First-principles data

Task: estimate the HSE06 hybrid DFT result for hexagonal ZnTi5 (P-6m2, no. 187).
Answer: near-Fermi-level density of states (DOS, window half-width ≈ 0.2 eV) 0.483 states/eV per atom

Q: What does HSE06 hybrid DFT give for tetragonal Sc2RhSn (P4/mmm, no. 123)?
A: The near-Fermi-level density of states (DOS, window half-width ≈ 0.2 eV) is 0.363 states/eV per atom and the average v_F is 5.942 10⁵ m/s.

Q: What does r2SCAN meta-GGA give for hcp Pd (P6_3/mmc, no. 194)?
A: The bulk elastic modulus is 184 GPa.
In the lab, Pd (phase not stated) shows a bulk modulus of 191.6 GPa (single crystal, 220 K, from cubic single-crystal elastic constants).

Task: estimate the vdW-DF-C09 result for orthorhombic In2Al2P3N (Pmm2, no. 25) (remark: doubtful: it includes the strain energy of another functional's geometry).
Answer: enthalpy of formation -0.37 eV per atom

Q: What does HSE06 hybrid DFT give for cubic InTe (Fm-3m, no. 225) ([001], [110] shear strain component = +3%)?
A: The calculated band gap E_g is 0.00 eV.
Measurements on unstrained InTe (I4/mcm) find a band gap of 0.22 eV (polycrystal, optical absorption).

Q: What does r2SCAN meta-GGA give for rhombohedral Sr2NCl (R-3m, no. 166) (remark: without LO-TO splitting)?
A: The highest-frequency Γ mode without LO–TO splitting is 393 1/cm.

Q: What does GGA-PBEsol give for monoclinic GePbN2O (Cm, no. 8) (remark: doubtful)?
A: The orientationally averaged effective hole mass (harmonic average) is 2.887 m₀.

Q: What does GGA-PBEsol give for rhombohedral Ca2RuPt3 (R-3m, no. 166)?
A: The bulk elastic modulus is 154 GPa.

Task: estimate the GGA-PBEsol result for W2AlGaS8 (Cm) (+4.5% shear strain between [010] and [100]).
Answer: near-Fermi-level density of states (DOS, window half-width ≈ 0.4 eV) 0.194 states/eV per atom, total energy per atom referenced to zero strain 5.383 meV per atom and shear stress τ 2.119 GPa

Q: What does AM05 give for rhombohedral Pb3GeO6 (R-3, no. 148)?
A: The cell volume per atom is 13.8 A^3/atom.

Task: estimate the r²SCAN+SOC result for tetragonal Mg3RhCu2 (P4/mmm, no. 123).
Answer: calculated band gap E_g 0.00 eV

Q: What does HSE06 hybrid DFT give for SmCu2Ge2 (I4/mmm) (remark: not the ground state)?
A: The near-Fermi-level density of states (DOS, window half-width ≈ 0.2 eV) is 0.401 states/eV per atom, the spin polarisation near the Fermi level is 31.78 % and the maximum site-projected spin moment is 5.792 μ_B.